According to DD-RSH-CAM, orthorhombic tin lead oxide (SnPbO2) [Pbcm] (2/2 SL) has a calculated band-gap energy of 2.28 eV.

According to OFR2, hexagonal magnesium aluminum boride (MgAlB4) [P6/mmm] (1/1 SL) has an atomic volume of 8.9 Å^3/atom.

According to DFT (r2SCAN), Ag2ScAlO4 [P2/m] (1 + 1 superlattice) has an electron effective mass m* of 0.54 m₀.

At the DFT (r2SCAN) level, tetragonal V2Cu2AlIn intermetallic [P4/nmm] (2/2 SL) shows an electronic density of states near the Fermi level (within about 0.4 eV) of 0.521 states/eV per atom.

At the DFT-PBEsol level, tetragonal Ti8VMo intermetallic [P4/n] (2/2 SL) shows an electronic density of states near the Fermi level (within about 0.4 eV) of 1.677 states/eV per atom.

According to PET-MAD-S 1.6 (machine-learned potential), monoclinic Nb2V2Pt intermetallic [P2/c] (2/2 SL) has an atomic volume of 15.6 Å^3/atom.

As measured, Pd2B (Pnnm) has a volume of 12.47 Å³/atom (diffraction). According to DFT (r2SCAN), Pd2B [Pnnm] has an atomic volume of 12.7 Å^3/atom.

According to DFT-PBEsol, tetragonal FeIr4ZnGa2 intermetallic [P4/mmm] has a bulk modulus K of 252 GPa.

At the rSCAN level, Hf3Ti3Al2 [Pmm2] (1 + 1 superlattice) (remark: doubtful: it includes the strain energy of another functional's geometry) shows a heat of formation of -0.23 eV atom⁻¹.

At the PBEsol+DMFT level, hexagonal GeIr2Nb2Si [P-6m2] shows a largest local d moment surviving at long times in the paramagnet of 0.065 Bohr magnetons, a maximum instantaneous local moment of a d shell of 1.718 Bohr magnetons and a quasiparticle mass enhancement 1/Z of 1.052.

In the lab, Lu2O3 (Ia-3) shows a band gap of 5.79 eV (optical spectra). At the DD-r2SCANH+SOC level, A-type Lu2O3 [P-3m1] shows a calculated band-gap energy of 6.51 eV.

At the DFT (r2SCAN) level, MoPt2-type Pt2V [Immm] shows an electronic density of states near the Fermi level (within about 0.4 eV) of 0.672 states/eV per atom, a G_Hill of 122.4 GPa, an aggregate Young's modulus Y (VRH) of 319.0 GPa, a Poisson's ratio ν_H in the Hill approximation of 0.303, a longitudinal wave velocity of the polycrystalline aggregate of 5.053 km s⁻¹ and an aggregate shear-wave velocity V_S of 2.687 km s⁻¹.

According to DFT (r2SCAN), Ti2MoCu [P4/mmm] has an a-axis lattice constant of 3.179 angstrom, a length of lattice vector c of 5.988 angstrom, a volumetric mass density of 7.002 g/cc, an average nearest-neighbor distance ⟨d_NN⟩ of 2.692 angstrom and an average distance d_avg from Ti to the 14 nearest atoms of 2.880 angstrom.

At the HISS level, orthorhombic AgCu2 intermetallic [Cmcm] shows an electronic density of states near the Fermi level (within about 0.4 eV) of 0.223 states/eV per atom.

According to DFT (r2SCAN), orthorhombic lanthanum silver oxide (LaAgO3) [Ama2] has a heat of formation of -2.05 eV atom⁻¹.

At the DFT (r2SCAN) level, anti-CdI2-type OTi2 shows an atomic volume of 12.2 Å^3/atom.

At the PET-OMat-S (machine-learned potential) level, tetragonal Ti2Co4IrPt intermetallic [P4/mmm] (1/1 SL) shows a C44 of 160.9 GPa, a Poisson's ratio ν_H in the Hill approximation of 0.249, a longitudinal wave velocity of the polycrystalline aggregate of 5.555 km s⁻¹, an aggregate shear-wave velocity V_S of 3.210 km s⁻¹ and a θ_D from the mean sound velocity of 455.6 K.

At the hybrid DFT (HSE06) level, B8 BaO shows an atomic volume of 20.4 Å^3/atom.

According to PBEsol+D3(BJ), orthorhombic Au2Bi2CeLaSb2 [Pmm2] (1/1 SL) has a net spin moment of 0.05 μB/atom.

According to Stillinger-Weber (force field), trigonal cadmium mercury telluride (CdHgTe2) [P3m1] (3/3 SL) has a G_Hill of 17.02 GPa, an aggregate Young's modulus Y (VRH) of 45.03 GPa, a Poisson's ratio ν_H in the Hill approximation of 0.323, a longitudinal wave velocity of the polycrystalline aggregate of 3.057 km s⁻¹, an aggregate shear-wave velocity V_S of 1.562 km s⁻¹ and a θ_D from the mean sound velocity of 161.1 K.

At the vdW-DF2 level, tetragonal Co2FeGa2Ir2Zn [P4mm] (1/1 SL) shows an electronic density of states near the Fermi level (within about 0.4 eV) of 0.453 states/eV per atom, a spin polarization P close to the Fermi level of -6.51 % and a largest atomic spin magnetic moment of 2.706 Bohr magnetons.

At the DFT-PBEsol level, tetragonal Au2CuPdPt2Ti2 [P-4m2] (1/1 SL) shows a calculated band-gap energy of 0.00 eV.

According to DFT-PBEsol, cubic YCd3 intermetallic [Fm-3m] has a heat of formation of -0.32 eV atom⁻¹.

At the DFT (r2SCAN) level, Y2MoO2 [I4/mmm] shows a net spin moment of 0.80 μB/atom.